| Compound | Symmetry | Case | Method | Remark | Result | measured |
|---|---|---|---|---|---|---|
| K3RbZnP2 | R3m | - | r2SCAN | - | enthalpy of formation -0.51 eV/atom | - |
| scandium zirconium tantalum oxide ScZrTaO6 | P42nm | at a pressure of 20 GPa | DD-RSH-CAM | - | computed bandgap 6.14 eV | - |
| lead tin sulfide Pb3SnS4 | C2/c | - | HSEsol | doubtful: it includes the strain energy of another functional's geometry | relative energy vs. the C2/m ordering with 42% heteroatomic pairs -0.217 meV/atom | - |
| SrTiN2O8 | C2/c | - | HSE06 | - | computed bandgap 3.76 eV | - |
| W3NP | I4/mcm | - | PBEsol | - | DOS near E_F (about ±0.2 eV) 0.426 states/eV per atom | - |
| aluminum molybdenum oxide Al6MoO12 | R-3 | - | r2SCAN | doubtful | electron effective mass 6.66 mₑ | - |
| magnesium copper fluoride MgCu2F12 | P-4m2 | - | rev-vdW-DF2 | - | atomic volume 13.3 Å³ per atom | - |
| rubidium cobalt hydride Rb3CoH6 | Fm-3m | - | TASK | - | median ħω of optical transitions 9.282 eV | - |
| intermetallic CeCuPb | P63/mmc | - | PBEsol+SOC | - | net magnetic moment μ 0.30 μB per atom | - |
| intermetallic Fe3Co4 | I4/mmm | - | MACE-MPA-0 (machine-learned potential) | - | Voigt–Reuss–Hill shear modulus 97.53 GPa; E_Hill 252.8 GPa; C11 287.0 GPa; C12 168.2 GPa; C13 168.8 GPa; C33 272.7 GPa | - |
| V6NiGe | Pm-3 | - | SevenNet-l3i5 (machine-learned potential) | - | bulk modulus 182 GPa | - |
| ordered Ir2Te1.25S1.75 | P1 | +2.4% biaxial strain parallel to (001) | HSE06 | - | computed minimum direct energy gap 0.535 eV; median ħω of optical transitions 2.847 eV | - |
| lead(II) metasilicate | Pm-3m | - | PBEsol | - | hole conductivity effective mass (directional harmonic mean) 0.461 mₑ | - |
| barium chromate(VI) | I41/a | uniaxial [100] strain of -1.5%, laterally clamped | PBEsol | - | computed bandgap 2.52 eV | unstrained BaCrO4 (Pnma): band gap 2.63 eV (powder, UV-visible diffuse reflectance) |
| tungsten(IV) telluride | P-6m2 | -1.5% equibiaxial strain in (0001), other strain components zero | r2SCAN | - | electron effective mass 0.44 mₑ | - |
| ordered Cd0.5Zn0.5Se0.5Te0.5 | Pmm2 | - | PBEsol+D3(BJ)+U | - | θ_D from elastic constants 199.0 K | - |